Computed values

When F₃In₂ (C2/m) is calculated with DD-r²SCANH, the computed minimum vertical band gap is 3.556 eV.

When RbNaPb2Bi2 (P3m1) is calculated with r2SCAN (remark: doubtful: the gap is so narrow that the bands may be crossed or inverted), the computed minimum vertical band gap is 0.442 eV.

When C₄H₄O₂ (P1̄) is calculated with HSE06+D3, the computed minimum vertical band gap is 5.397 eV.

We ran LDA on 6H-Ba₄O₉Ta₂ (P6₃/m) and found that its computed minimum vertical band gap is 4.013 eV.

We ran GLLB-SC on CuNbO3 (C2/m) (+1% uniaxial strain along [001]) and found that its computed minimum vertical band gap is 3.049 eV. Experiment gives unstrained CuNbO3 (C2/m) a smallest direct gap of 2.09 eV (powder, diffuse reflectance).

We ran HSE03 on AsBa₂BiCa₂S (I4mm) and found that its computed minimum vertical band gap is 0.871 eV.

We ran DD-RSH-CAM on Rb2K2AuBr2Cl (P2/m) and found that its computed minimum vertical band gap is 4.994 eV.

We ran HSE06+D3 on C₁₆H₈N₂ (P1̄) and found that its computed minimum vertical band gap is 2.262 eV.

We ran GW (G₀W₀@r²SCAN) on Al₂Cd₃Se₆ (R3) and found that its computed minimum vertical band gap is 2.735 eV.

We ran PBEsol+D3 on C₂ClNO (P1̄) (at 1.5 GPa) and found that its computed minimum vertical band gap is 3.196 eV.

When BrCaO₆Rh (P312) (-2.4% biaxial strain in the (0001) plane) is calculated with B1WC, the computed minimum vertical band gap is 2.767 eV.

When Ag₂As₂AuK₃ (C2/m) (+2.4% biaxial strain in the (001) plane, other dimensions held) is calculated with HSEsol, the computed minimum vertical band gap is 1.641 eV.

When A-type Y2O3 (P-3m1) (-2% uniaxial strain along [11-20]) is calculated with HSE06, the computed minimum vertical band gap is 6.064 eV, the hole effective mass (harmonic mean over directions) is 0.897 mₑ, the strain energy is 1.214 meV per atom and the uniaxial stress (tension positive) is -1.405 GPa. In the lab, unstrained Y2O3 (Ia-3) shows a band gap of 5.6 eV (approximate).

When AsBa (P6̄m2) (on the lattice of BaSb) is calculated with HSE06, the computed minimum vertical band gap is 1.065 eV.

When CaTiF6 (Fm-3m) is calculated with r²SCANh, the computed minimum vertical band gap is 6.554 eV.

We ran rev-vdW-DF2 on C₂H₇ClN₄O₄S (P1̄) and found that its computed minimum vertical band gap is 3.254 eV.

When HgBr3 (C2) is calculated with RS-DDH, the computed minimum vertical band gap is 3.749 eV.

When HfW2O8 (P-3m1) (-2% biaxial strain in the (0001) plane) is calculated with HSE06+D3(BJ), the computed minimum vertical band gap is 5.119 eV.

When BeCu2I4 (I-42m) is calculated with MS0, the computed minimum vertical band gap is 2.628 eV.

We ran HSE06+D3 on C₆H₁₆Al₂Cl₄N₂ (P1̄) (+1% uniaxial strain along [010]) and found that its computed minimum vertical band gap is 7.234 eV.

We ran LDA on Ruddlesden-Popper O₄SnSr₂ (I4/mmm) (-1% uniaxial strain along [110]) and found that its computed minimum vertical band gap is 3.050 eV. In experiments on unstrained O4SnSr2 (Cmce), the optical gap is 4.6 eV (roughly, at an unstated temperature, by optical absorption).

When PbSe₅Zn₄ (I4̄m2) is calculated with TPSSh, the computed minimum vertical band gap is 1.867 eV.

We ran r2SCAN on O₃Sr₂Zn (P3̄m1) (on the lattice of Ca2ZnO3) and found that its computed minimum vertical band gap is 4.027 eV.

When Al₈As₄GaInP₆ (Pm) (-0.75% biaxial strain in the (001) plane) is calculated with HSE06, the computed minimum vertical band gap is 2.009 eV, the strain energy is 1.555 meV per atom and the average in-plane stress (tensile positive) is -1.347 GPa.

We ran HSE12+SOC on C₄H₅BrN₂O (P1̄) and found that its computed minimum vertical band gap is 5.517 eV and its hole effective mass (harmonic mean over directions) is 3.011 mₑ.

When SrPdBr6 (R-3) is calculated with HSE06, the computed minimum vertical band gap is 1.934 eV, the Hill shear modulus is 8.24 GPa, the VRH-averaged elastic modulus E is 21.69 GPa, the c11 is 29.23 GPa, the c12 is 10.98 GPa and the c13 is 15.50 GPa.

When F₆KSb (R3̄) is calculated with PBEsol, the computed minimum vertical band gap is 5.005 eV.

When B₃Ga₄N₇ (R3m) is calculated with PBE0, the computed minimum vertical band gap is 4.795 eV.

When Cs2KBiBr6 (Fm-3m) is calculated with r²SCAN0, the computed minimum vertical band gap is 5.240 eV.

When beta-CCuNS (R3m) (-1% biaxial strain in the (10-10) plane) is calculated with HSEsol, the computed minimum vertical band gap is 3.425 eV. When CCuNS (rhombohedral beta-CCuNS, R3m) is measured, the smallest direct gap is 3.84 eV (film, UV-vis absorption).

We ran HSE06 on Ge3Sn2SeTe4 (Imm2) (+2% biaxial strain in the (001) plane) and found that its computed minimum vertical band gap is 0.341 eV, its strain energy is 6.691 meV per atom and its average in-plane stress (tensile positive) is 1.857 GPa.

We ran HSE06 on MoO₆Sr₃ (P2₁/c) and found that its computed minimum vertical band gap is 3.884 eV.